Calculations on yttrium dicarbide (space group #139) with PBE yield a volume per atom of 11.2 Å^3/atom.

With MS2, we obtain for Ge3Si3N8 (space group P-6) (+1.5% biaxial strain in the (0001) plane, other dimensions held) (remark: doubtful) a harmonic average of the effective mass of holes over crystal directions of 2.984 m₀.

With r²SCAN, we obtain for N6 Nb4 Ti1 V1 (space group #25) (at 12 GPa) a calculated band gap of 0.00 eV.

Calculations on KBiS2 (space group R-3m) with revPBE yield a min. optical phonon freq. at Γ (imag. as negative) of 67.99 cm⁻¹.

With r²SCAN, we obtain for KFeSe2 (space group C2/c) (-1% biaxial strain in the (001) plane) a maximum site-projected spin moment of 3.329 μB, a strain energy per atom of 0.635 meV per atom and an average in-plane normal stress (+ tensile, − compressive) of -0.373 GPa. In the lab, unstrained KFeSe2 (C2/c) shows an ordered moment of 3 μB (for Fe, moment perpendicular to chain).

With PBE, we obtain for MgZrH3 (space group Cmcm) a density of states within about 0.2 eV of the Fermi energy of 0.264 states/eV per atom.

Calculations on Ge1 Si1 Zr1 (space group #3) (at 8 GPa) with r²SCAN (remark: doubtful: the result may have an error that comes from the set-up or the analysis) yield an average distance from the Zr site to its first coordination shell of 2.871 Å.

With SevenNet-l3i5 (machine-learned potential), we obtain for Al4 Mg1 O8 Zn1 (space group #216) (+1.5% (001) biaxial strain) a volume per atom of 9.9 Å^3/atom.

Calculations on monoclinic HfO2 (space group P21/c) with PBE yield a volume per atom of 11.7 Å^3/atom. Measurements on it find a volume of 11.53 Å³/atom (diffraction).

With rev-vdW-DF2, we obtain for ordered Mg0.5Zn0.5O (space group #166) (-4.5% (0001) biaxial strain) a strain energy per atom of 46.99 meV per atom and an average in-plane normal stress (+ tensile, − compressive) of -18.10 GPa.

With PBE+D3(BJ), we obtain for Hf1 S2 Se2 Sn1 (space group #6) an average Hf-site bond length (6 nearest neighbors) of 2.621 Å.

With PBE, we obtain for Ge1 O6 Si2 (space group #5) (+1.5% (100) biaxial strain, out-of-plane dimension fixed) an effective mass of electrons of 0.55 m₀.